Calculated properties

NbCuKN2 (P-4m2, no. 115) (+1.6% (100) biaxial strain) was studied in LDA (remark: doubtful), where its avg. in-plane stress (+ = tension) equals 1.752 GPa.

Within optB88-vdW, HfPtS4 (P2/m) is found to have a wavenumber of the lowest-lying optical phonon at the Brillouin zone centre (negative if imaginary) of -72.81 cm^-1.

Within PBE+U, CoF2 (P42/mnm) (-3% biaxial strain in the (001) plane) is found to have a maximum spin magnetic moment on a single atom of 2.681 Bohr magnetons. As measured, unstrained CoF2 (P42/mnm) has an ordered moment of 2.57 μB (for Co, at a low temperature).

hexagonal GST (ε = +2% along [11-20], all other strain components zero) was studied in HSE06@PBE, where its computed band gap equals 0.5 eV. Experimentally, unstrained Ge2Sb2Te5 (hexagonal, P-3m1) has an optical gap of 0.5 eV.

Within MACE-MPA-0 (machine-learned potential), FeRhNi2 (Pmm2) (remark: without LO-TO splitting) is found to have a top zone-centre optical mode of 245 cm^-1.

Within PBE, In2AgKTe4 (I-4, no. 82) is found to have a ΔH_f of -0.4 eV atom⁻¹.

Within GFN1-xTB (tight binding), In2Al2GaP5 (C2) is found to have a wavenumber of the lowest-lying optical phonon at the Brillouin zone centre (negative if imaginary) of 80.00 cm^-1.

Sc2ZrNbAg4 (Pmm2) was studied in PET-OMat-S (machine-learned potential), where its cell volume per atom equals 19 Å³ per atom.

Within r2SCAN, WTa (P2/m, no. 10) is found to have a density of states within about 0.2 eV of the Fermi energy of 0.754 states/eV per atom.

Within SevenNet-0 (machine-learned potential), Si2GeSn (Cm, no. 8) (-0.5% (001) biaxial strain) is found to have a cell volume per atom of 24 Å³ per atom.

Zr2SiGe (Pmn21, no. 31) was studied in PBEsol, where its unit-cell parameter a equals 3.827 Å, its lattice parameter b equals 6.988 Å, its unit-cell parameter c equals 5.320 Å, its crystal density equals 6.609 g/cm³ and its average nearest-neighbor distance ⟨d_NN⟩ equals 2.632 Å.

Within PBE+D3, AlNa3SiSe (Ima2, no. 46) (remark: doubtful: it includes the strain energy of another functional's geometry) is found to have a ΔH_f of -0.4 eV atom⁻¹.

Within r2SCAN, a sheet of CdSnSe2 (uniaxial ε = +1.5% along the shortest lattice translation) (remark: doubtful) is found to have an IP of 5.7 eV.

Within r2SCAN, Co6LiP4 (P-6m2, no. 187) is found to have a ΔH_f of -0.6 eV atom⁻¹.

Zr5HfN6 (C2/m, no. 12) (+0.5% strain applied along the [001] axis) was studied in PET-MAD-S 1.6 (machine-learned potential), where its cell volume per atom equals 12 Å³ per atom.

SnWS3Se (P3m1) (+2% biaxial strain in the (0001) plane) was studied in PBE+D3(BJ), where its cell volume per atom equals 21 Å³ per atom.